When Cl₂Cr [Pnnm, no. 58] is calculated with r²SCAN+U (remark: without LO-TO splitting), the maximum zone-center phonon frequency (no LO-TO splitting) is 342 cm-1.
We ran r²SCAN+rVV10 on S₃SrTe [Pna2₁, no. 33] (remark: without LO-TO splitting) and found that its maximum zone-center phonon frequency (no LO-TO splitting) is 369 cm-1.
We ran r2SCAN meta-GGA on Cs₂O₇S₂ [C2/c, no. 15] (remark: has imaginary modes; without LO-TO splitting) and found that its maximum zone-center phonon frequency (no LO-TO splitting) is 1280 cm-1.
When Br₂K₂N₄O₈Pt [P2₁/c, no. 14] is calculated with r2SCAN meta-GGA (remark: without LO-TO splitting), the maximum zone-center phonon frequency (no LO-TO splitting) is 1524 cm-1.
When Mg₂N₄SiTi [Pmn2₁, no. 31] is calculated with r2SCAN meta-GGA (remark: without LO-TO splitting), the maximum zone-center phonon frequency (no LO-TO splitting) is 856 cm-1.
When Ba₂LaO₆Ta [P2₁/c, no. 14] is calculated with r2SCAN meta-GGA (remark: without LO-TO splitting), the maximum zone-center phonon frequency (no LO-TO splitting) is 783 cm-1.
When Bi₂CuO₄ [I4cm, no. 108] is calculated with r2SCAN meta-GGA (remark: without LO-TO splitting), the maximum zone-center phonon frequency (no LO-TO splitting) is 640 cm-1. Experimentally, Bi2CuO4 (P4/ncc) has a highest zone-centre phonon of 589 cm⁻¹ (film, 700 nm, 295 K, Raman).
We ran r2SCAN meta-GGA on GeO₄Sr₂ [I4/mmm, no. 139] (remark: without LO-TO splitting) and found that its maximum zone-center phonon frequency (no LO-TO splitting) is 613 cm-1.
When spinel ZnGa2O4 [Fd-3m] is calculated with r2SCAN meta-GGA (remark: without LO-TO splitting), the maximum zone-center phonon frequency (no LO-TO splitting) is 709 cm-1. Experiment gives it a highest zone-centre phonon of 714 cm⁻¹ (Raman).
We ran r2SCAN meta-GGA on LaY3V4O16 [C222] (remark: without LO-TO splitting) and found that its maximum zone-center phonon frequency (no LO-TO splitting) is 912 cm-1.
When As₄GeS₈ [F4̄3m, no. 216] is calculated with r2SCAN meta-GGA (remark: without LO-TO splitting), the maximum zone-center phonon frequency (no LO-TO splitting) is 370 cm-1.
When CsPuTeO6 [Imma] is calculated with r2SCAN meta-GGA (remark: without LO-TO splitting), the maximum zone-center phonon frequency (no LO-TO splitting) is 790 cm-1.
We ran r2SCAN meta-GGA on MgSnSe2 [R-3m] (remark: without LO-TO splitting) and found that its maximum zone-center phonon frequency (no LO-TO splitting) is 229 cm-1.
When MnO₉Sr₃Ta₂ [P3̄m1, no. 164] is calculated with r²SCAN+U (remark: has imaginary modes; without LO-TO splitting), the maximum zone-center phonon frequency (no LO-TO splitting) is 872 cm-1.
We ran r²SCAN+rVV10 on Se₂Si [P2₁/c, no. 14] (remark: without LO-TO splitting) and found that its maximum zone-center phonon frequency (no LO-TO splitting) is 494 cm-1. In experiments on Se2Si (bulk chain structure of edge-sharing tetrahedra, Ibam), the highest zone-centre phonon is 515 cm⁻¹ (Raman).
We ran r2SCAN meta-GGA on La₄N₂S₃ [Pnnm, no. 58] (remark: without LO-TO splitting) and found that its maximum zone-center phonon frequency (no LO-TO splitting) is 514 cm-1.
We ran r²SCAN+rVV10 on S₂Ti [R3̄m, no. 166] (remark: without LO-TO splitting) and found that its maximum zone-center phonon frequency (no LO-TO splitting) is 378 cm-1.
We ran r2SCAN meta-GGA on N₂Sc₃ [P3̄m1, no. 164] (remark: without LO-TO splitting) and found that its maximum zone-center phonon frequency (no LO-TO splitting) is 541 cm-1.
We ran r2SCAN meta-GGA on ClCrO₃Rb [P2₁/c, no. 14] (remark: without LO-TO splitting) and found that its maximum zone-center phonon frequency (no LO-TO splitting) is 1025 cm-1.
We ran r2SCAN meta-GGA on Mg₂O₈Rh₃ [C2/m, no. 12] (remark: without LO-TO splitting) and found that its maximum zone-center phonon frequency (no LO-TO splitting) is 653 cm-1.
We ran r2SCAN meta-GGA on Bi₂FeHf₂Pt [I4̄2d, no. 122] (remark: without LO-TO splitting) and found that its maximum zone-center phonon frequency (no LO-TO splitting) is 249 cm-1.
When CrMnNbO₆ [P4₂nm, no. 102] is calculated with r²SCAN+U (remark: without LO-TO splitting), the maximum zone-center phonon frequency (no LO-TO splitting) is 821 cm-1.
We ran r²SCAN+U on KCo(HCO2)3 [C2/c] (remark: without LO-TO splitting) and found that its maximum zone-center phonon frequency (no LO-TO splitting) is 2961 cm-1.
When tetragonal BiCoO₃ [P4mm, no. 99] is calculated with r²SCAN+U (remark: without LO-TO splitting), the maximum zone-center phonon frequency (no LO-TO splitting) is 715 cm-1.